Fe2Ni (No. 164) by LDA => magnetic moment 0.00 μ_B/atom
EuFe2Co2Ge2 (No. 58) by PBE+U => magnetic moment 0.10 μ_B/atom
MgMnOSe (No. 6), on the lattice of MgMnOS by PBE => magnetic moment 0.00 μ_B/atom
Ba2Mn5Ge3O18 (No. 174) by PBE+U => magnetic moment 0.54 μ_B/atom
FePd6In (No. 123), on the lattice of FePd6Au by PW91 => magnetic moment 0.53 μ_B/atom
L10 FePd, spins ferromagnetic by LDA => magnetic moment 1.57 μ_B/atom [measured: Fe0.5Pd0.5 (alloy, Fm-3m): saturation moment per atom = 1.604 μB]
SrFeCO2 (No. 123), spins alternating (001) planes by HSE06 => magnetic moment 0.01 μ_B/atom
VCr3F12 (No. 139) by r2SCAN => magnetic moment 0.31 μ_B/atom
Heusler MnPd2Sb (No. 225) by PBE+D2 => magnetic moment 1.08 μ_B/atom [measured: net moment = 1.1 μB/atom]
alpha-MnTe (No. 194), -1.5% uniaxial strain along [0001] by LDA => magnetic moment 0.00 μ_B/atom
CoAu2Ag (No. 25), +1.5% biaxial strain in the (001) plane by PBE => magnetic moment 0.44 μ_B/atom
WV3S4Te4 (No. 156) by rVV10 => magnetic moment 0.23 μ_B/atom
Ni2Cu2N (No. 123) by PBEsol => magnetic moment 0.06 μ_B/atom
MnMg4S5 (No. 156) by PBE => magnetic moment 0.50 μ_B/atom
FeCo2Ni4Au (Pmm2), -1% biaxial strain in the (100) plane by PBEsol => magnetic moment 1.01 μ_B/atom
CrVO4-type PVO4 (Cmcm), -3.6% uniaxial strain along [100] by r2SCAN (remark: not the ground state) => magnetic moment 0.33 μ_B/atom
infinite-layer CaCoO2 (No. 123), +1.6% uniaxial strain along [100] by PBE => magnetic moment 0.51 μ_B/atom
Fe2RuNi (No. 10), on the lattice of Fe2CoNi by SCAN => magnetic moment 1.50 μ_B/atom
CsMnI3 (No. 194), +3% biaxial strain in the (0001) plane by r2SCAN => magnetic moment 0.00 μ_B/atom
Ba2Co2O5 (No. 46) by PBE+U => magnetic moment 0.09 μ_B/atom
Li4RuCo3O8 (R-3m) by PBE+U => magnetic moment 0.69 μ_B/atom
TiNbO4 (No. 119) by LDA => magnetic moment 0.09 μ_B/atom
FeNi2 (I4/mmm) by AM05 => magnetic moment 1.25 μ_B/atom [measured: FeNi2 (alloy, Fm-3m): saturation moment per atom = 1.444 μB (2 K, SQUID)]
RuCo3Si4 (R3) by TPSS => magnetic moment 0.13 μ_B/atom